Calculated properties

BaPbHf<sub>2</sub>O<sub>6</sub> [Pmm2, No. 25]
functional: MACE-MPA-0 (machine-learned potential)
formation enthalpy: -3.13 eV atom⁻¹

Pb<sub>4</sub>SnSe<sub>5</sub> [I4/mmm, No. 139]
functional: GFN1-xTB (tight binding)
modulus of rigidity (Hill average): 47.12 GPa
isotropic Young's modulus in the Voigt–Reuss–Hill (VRH) scheme: 122.0 GPa
elastic stiffness c11: 166.3 GPa
elastic stiffness c12: 132.0 GPa
elastic stiffness c13: 1.46 GPa
elastic stiffness c33: 285.5 GPa

InBi [Fm-3m, No. 225]
functional: DFT (r2SCAN)
average volume per atom: 30.7 Å^3/atom
observed: InBi (P4/nmm): volume = 29.88 Å³/atom (diffraction)

CdZnSSe [P3m1, No. 156], under biaxial strain of +2% in the (0001) plane
functional: DFT (PBE)
frequency of the lowest Γ-point optical mode (negative values denote imaginary frequencies): 47.62 1/cm